Calculated properties

formula & symmetry & case & functional & remark & calculated band gap [eV] & measured \\
\hline
La₃Au₂ & R3̄c & - & HISS & - & 0.00 & - \\
C₆H₈N₁₀O₁₀ & P1̄ & 3 GPa & HISS & - & 3.73 & - \\
N & R-3c & - & HSE06+D3 & doubtful: the pseudopotential, basis or grid may have caused an error & 9.57 & N2 (Pa-3): optical gap = 8.5 eV (film, 6 K, VUV absorption) \\
BaGe₃O₄ & P6̄2c & under biaxial strain of +2.4% in the (101̄0) plane, other dimensions fixed & B3LYP & - & 3.75 & - \\
HgHfN₂ & P3m1 & - & hybrid DFT (HSE06) & - & 1.37 & - \\
C₁₄H₁₂Cl₆Si₂ & P1̄ & 0.5 GPa & HSE06+D3 & - & 5.17 & - \\
KSeO₄ & P1̄ & uniaxial [100] strain of +2.25% & DSH & - & 9.14 & - \\
Na₃BiAs₆Se₁₂ & P3̄ & - & r2SCANh & - & 2.02 & - \\
Li8SnSiO8 & Amm2 & - & evGW0@PBEsol & - & 6.46 & - \\
CaLaFe4Ge4 & P4/mmm & - & optB86b-vdW+SOC & - & 0.00 & - \\
V₂NbGe₂ & P4/mbm & - & hybrid DFT (HSE06) & - & 0.00 & - \\
Co2Pt & P-3m1 & - & DFT (r2SCAN) & - & 0.00 & - \\
In₅Ga₂PSb₆ & R3m & - & hybrid DFT (HSE06) & - & 0.00 & - \\
alpha-AgGaO₂ & R3̄m & under biaxial strain of +2.25% in the (0001) plane, other dimensions fixed & GLLB-SC & - & 1.52 & unstrained AgGaO2 (3-layer polytype, R-3m): band gap = 2.5 eV (powder, diffuse reflectance) \\
Ti3Si5Ge & C2 & -2.25% uniaxial strain along [100] & GAM & - & 0.00 & - \\
Ir₂PtPd & P4/mmm & lattice fixed to that of Ir₂PtNi & hybrid DFT (HSE06) & - & 0.00 & - \\
AlBiTe & Pnma & on the lattice of InBiTe & vdW-DF-cx & - & 0.68 & - \\
RhNi3Al4 & P4/mmm & - & r2SCAN+SOC & - & 0.00 & - \\
Cr₄ZrSe₈ & P3̄m1 & +0.75% isotropic strain within the (0001) plane & DFT (r2SCAN) & - & 0.00 & - \\
Mo₂NiCuAl₄ & Amm2 & - & DFT (r2SCAN) & - & 0.00 & - \\
Mn₇CuN₂ & P4/mmm & - & hybrid DFT (HSE06) & doubtful & 0.00 & - \\
Ni₃AuSn₂ & P3m1 & - & mBEEF & - & 0.00 & - \\
orthorhombic-I ZrO₂ & Pbca & - & GW (G₀W₀@r2SCAN) & - & 5.31 & ZrO2 (phase not stated): band gap = 5.8 eV (gate oxide) \\
Ag₂CuIn & P3m1 & 8 GPa & DFT-PBEsol & - & 0.00 & - \\